First-principles data

At the hybrid DFT (HSE06) level, substitutional Ga on the B site (GaB) in CaB2SiO6 (space group R-3) (Ga doping level: 7.14%) shows a calculated max. energy gap near E_F of 7.505 eV and a calculated occupied-unoccupied gap of 7.505 eV.
At the hybrid DFT (HSE06) level, a neutral O interstitial defect (O_i) in Ag3BrI2 (space group Cm) (supercell of 30 atoms) shows a calculated max. energy gap near E_F of 2.439 eV and a calculated occupied-unoccupied gap of 2.439 eV.
At the HSEsol level, substitutional Cs on the Ba site (Cs_Ba) (7-fold site) in Ba3VO6 (space group Cmc2_1) (Cs doping level: 16.7%) (remark: doubtful) shows a calculated max. energy gap near E_F of 2.198 eV.
According to hybrid DFT (HSE06), ordered Ga0.8Al0.2As (space group I-4m2) has a calculated max. energy gap near E_F of 1.591 eV and a calculated occupied-unoccupied gap of 1.591 eV. In the lab, Ga0.8Al0.2As (alloy, F-43m) shows a band gap of 1.76 eV (film, low temperature, -400 mV bias, photocurrent onset).
At the DFT (r2SCAN) level, P substituting for S (next to 4 Zn) in MgZn5S3Te3 (space group P3m1) (1 in 9) shows a calculated max. energy gap near E_F of 1.569 eV and a calculated occupied-unoccupied gap of 0.000 eV.
According to hybrid DFT (HSE06), substitutional C on the N site (CN) (next to 1 In and 5 Sc) in Sc4InGaN6 (space group Pm) (on 1 of 12 sublattice sites) has a calculated max. energy gap near E_F of 1.227 eV and a calculated occupied-unoccupied gap of 0.000 eV.
According to DD-RSH-CAM, substitutional Cd on the Zn site (CdZn) in defect chalcopyrite ZnGa2Se4 (space group I-4) (on 1 of 5 sublattice sites) has a calculated max. energy gap near E_F of 2.836 eV and a calculated occupied-unoccupied gap of 2.836 eV. As measured, undoped ZnGa2Se4 (defect chalcopyrite, I-4) has a band gap of 2.2 eV (298 K, approximate).
At the hybrid DFT (HSE06) level, a neutral N vacancy in LaHfNO2 (space group I212121) (30-atom cell) (remark: doubtful: the moment doesn't fit the electron count, so bands are partly filled on this k-mesh) shows a calculated max. energy gap near E_F of 1.434 eV, a calculated occupied-unoccupied gap of 0.000 eV, a total magnetic moment per cell of 0.503 Bohr magnetons and a largest on-site spin moment of 0.110 Bohr magnetons. Experiment gives undoped LaHfNO2 (Pnma) a band gap of 3.35 eV.
At the HSE06+D3(BJ) level, TiSnS4 (space group P-3m1) shows a calculated max. energy gap near E_F of 1.112 eV and a calculated occupied-unoccupied gap of 1.112 eV.
At the hybrid DFT (HSE06) level, Rh substituting for Sn in Ruddlesden-Popper Ba2SnO4 (space group I4/mmm) (1 in 5) (remark: doubtful) shows a calculated max. energy gap near E_F of 1.832 eV.
At the hybrid DFT (HSE06) level, substitutional Au on the Pd site (AuPd) in a sheet of PdGeS3 (on 1 of 4 sublattice sites) (remark: doubtful) shows a calculated max. energy gap near E_F of 0.738 eV, a total magnetic moment per cell of 0.000 Bohr magnetons and a largest on-site spin moment of 0.000 Bohr magnetons.
According to SOGGA11, Pb substituting for Ag (5-fold site) in Ag2Cr2O7 (space group P-1) (1 in 8) has a calculated max. energy gap near E_F of 1.214 eV and a calculated occupied-unoccupied gap of 0.080 eV.